| crystal | space group | case | method | remark | result | experimental value |
|---|---|---|---|---|---|---|
| FeCoNi | C2/m | (100) surface, 11.9 Å film | LDA | - | maximum atom-resolved spin moment 1.693 μ_B | - |
| 2H-tantalum disulfide | - | - | PBE+D3(BJ) | - | unit cell dimension a 3.301 angstrom; c-axis length 12.03 angstrom; crystallographic density Dx 7.168 g/cm3; mean nearest-neighbour distance 2.467 angstrom; average interlayer spacing 6.016 angstrom | a = 3.316, c = 12.07 Å, density = 6.86 g/cm³ (hexagonal) |
| edgarbaileyite (Hg6Si2O7) | - | Bi(Si), 1 out of 4 | PBEsol | - | unit cell dimension a 11.93 angstrom; b lattice parameter 7.792 angstrom; c-axis length 6.185 angstrom; average of the 4 shortest interatomic distances from the doping site 2.097 angstrom; change in average atomic volume 6.029 % | - |
| Al5PAs3Sb | R3m | neutral Sb-on-P antisite, 40-atom cell, from the pure elements | LDA | - | E_f 1.00 eV | - |
| CaCo2As2 | I4/mmm | - | PBEsol | - | formation energy per atom -0.63 eV/atom | - |
| molybdomenite (lead selenite) | - | 2D slab, 2-layer-thick film | LDA | - | calculated bandgap energy 3.10 eV | bulk PbSeO3 (P21/m): band gap = 3.17 eV |
| tetragonal Ba122 | - | (100)-oriented surface, 7.8 Å thick film | PBEsol | - | surface energy γ 1.17 J m-2 | - |
| In5GaP3As3 | Cm | - | PBEsol | - | mixing enthalpy with respect to Cm In2PAs and Cm Ga2PAs 10.40 meV atom⁻¹ | - |
| cubic perovskite strontium stannate | - | - | r2SCAN+D3(BJ) | - | V/N 13.3 Å3/atom | SrSnO3 (Pnma): volume = 13.13 Å³/atom (diffraction) |
| trigonal In5AlN6 | P3m1 | neutral V(In) (site 2 of 5), calculated in a cell of 36 atoms | r2SCAN | doubtful | maximum atom-resolved spin moment 0.596 μ_B | - |
| rhombohedral MgMnTi2O6 | R3 | neutral V(Mg), calculated in a cell of 40 atoms | PBE | - | average outward breathing displacement of the defect's nearest neighbours 0.173 angstrom; greatest distance moved by any host atom 0.214 angstrom | - |
| rhombohedral Zr5C2N3 | R-3m | neutral C(N) (site 2 of 2), pure-element reservoirs, 40-atom supercell | PBE | - | E_f 1.39 eV | - |
| HfSnSi2O8 | I-4m2 | Bi substituting for Si (site 2 of 2), 1 in 6 | PBEsol | - | net spin magnetization integrated over the cell 0.999 μ_B; maximum atom-resolved spin moment 0.253 μ_B | - |
| orthorhombic Nb2AsP | Imm2 | (010)-oriented surface, 8.5 Å thick film | PBEsol | - | work function 4.62 eV | - |
| tetragonal BaAl2Te4 | I422 | (100)-oriented surface, 8.5 Å thick film | PET-MAD-S 1.6+D3(BJ) (machine-learned potential) | - | surface energy γ 0.29 J m-2 | - |
| Lu2Pd2In | P4/mbm | (100) surface, 3.8 Å film | r2SCAN | - | work function 3.38 eV | - |